Calculated properties

With GGA-PBEsol, we obtain for Co₈Mn₃AlGa₄ (#221) a unit-cell edge length a of 5.642 Å, a calculated density of 8.713 g/cm^3 and an avg. NN distance rNN of 2.436 Å. Calculations on Hf2NbSe3Te3 (P3m1) (+1% biaxial strain in the (0001) plane) with r2SCAN+rVV10 yield a unit-cell edge length a of 3.793 Å, a unit cell dimension c of 19.55 Å, a calculated density of 7.291 g/cm^3, an avg. NN distance rNN of 2.746 Å, a shortest Se–neighbor distance in the first coordination shell of 2.644 Å and a maximum first-shell bond length around selenium of 2.677 Å. Calculations on Tm₂O₂Se (#164) with GGA-PBEsol yield a unit-cell edge length a of 3.736 Å, a unit cell dimension c of 6.784 Å, a calculated density of 9.089 g/cm^3 and an avg. NN distance rNN of 2.366 Å. Experimentally, it has a = 3.774 Å (single crystal, 100 K, single-crystal X-ray diffraction). Calculations on CsKNaP (#164) with GGA-PBEsol yield a unit-cell edge length a of 5.186 Å, a unit cell dimension c of 11.63 Å, a calculated density of 2.771 g/cm^3 and an avg. NN distance rNN of 3.242 Å. With GGA-PBEsol, we obtain for Y₃Co₇Ni₂ (#166) a unit-cell edge length a of 4.859 Å, a unit cell dimension c of 24.30 Å, a calculated density of 7.986 g/cm^3 and an avg. NN distance rNN of 2.524 Å. Calculations on NaLiZnS2 (P3m1) with HSE yield a unit-cell edge length a of 3.956 Å, a unit cell dimension c of 6.800 Å, a calculated density of 2.873 g/cm^3, an avg. NN distance rNN of 2.448 Å, a shortest S–neighbor distance in the first coordination shell of 2.318 Å and a maximum first-shell bond length around sulfur of 2.573 Å. When NaLiZnS2 (P-3m1) is measured, the density is 2.885 g/cm³ (calculated from X-ray cell). Calculations on Ti₃WRu₃Co (#99) with r²SCAN yield a unit-cell edge length a of 3.048 Å, a unit cell dimension c of 12.25 Å, a calculated density of 10.06 g/cm^3 and an avg. NN distance rNN of 2.628 Å. Calculations on TaNbB₃ (#38) (+0.5% uniaxial strain along [010]) with r²SCAN yield a unit-cell edge length a of 3.118 Å, a b-axis lattice constant of 3.319 Å, a unit cell dimension c of 19.42 Å, a calculated density of 10.12 g/cm^3, an avg. NN distance rNN of 2.047 Å and a shortest Nb–neighbor distance in the first coordination shell of 2.367 Å. Calculations on Ti₂MnRh₂CoAl₂ (#115) with GGA-PBEsol yield a unit-cell edge length a of 4.178 Å, a unit cell dimension c of 5.929 Å, a calculated density of 7.532 g/cm^3 and an avg. NN distance rNN of 2.550 Å. Calculations on Fe5Pb (P-3m1) (spins ferromagnetic) with GGA-PBEsol yield a unit-cell edge length a of 4.108 Å, a unit cell dimension c of 5.347 Å and a calculated density of 10.34 g/cm^3. With r²SCAN, we obtain for HfTi3Si2Ge2 (Pm) (+1% uniaxial strain along [001]) a unit-cell edge length a of 5.097 Å, a b-axis lattice constant of 3.702 Å, a unit cell dimension c of 6.784 Å, a calculated density of 6.792 g/cm^3, an avg. NN distance rNN of 2.545 Å and a shortest Si–neighbor distance in the first coordination shell of 2.402 Å. Calculations on Hf₂ZrCo₃ (#123) with GGA-PBEsol yield a unit-cell edge length a of 3.111 Å, a unit cell dimension c of 9.393 Å, a calculated density of 11.42 g/cm^3 and an avg. NN distance rNN of 2.681 Å. With HSE, we obtain for Cs2AgRhF6 (Fm-3m) a unit-cell edge length a of 8.940 Å, a calculated density of 5.490 g/cm^3 and an avg. NN distance rNN of 2.277 Å. Calculations on FeRh₂In (#225) with GGA-PBEsol yield a unit-cell edge length a of 6.165 Å, a calculated density of 10.67 g/cm^3 and an avg. NN distance rNN of 2.669 Å. With HSE, we obtain for Mg₃Nb₂O₈ (#12) a unit-cell edge length a of 10.45 Å, a b-axis lattice constant of 6.077 Å, a unit cell dimension c of 5.174 Å, a calculated density of 4.199 g/cm^3, an avg. NN distance rNN of 1.900 Å and a lattice angle β of the conventional cell of 111.5 °. Calculations on ScGaAl₂O₆ (#164) (+3% uniaxial strain along [0001]) with r²SCAN yield a unit-cell edge length a of 3.119 Å, a unit cell dimension c of 12.01 Å, a calculated density of 4.343 g/cm^3, an avg. NN distance rNN of 1.918 Å, a shortest O–neighbor distance in the first coordination shell of 1.801 Å and a maximum first-shell bond length around oxygen of 2.112 Å.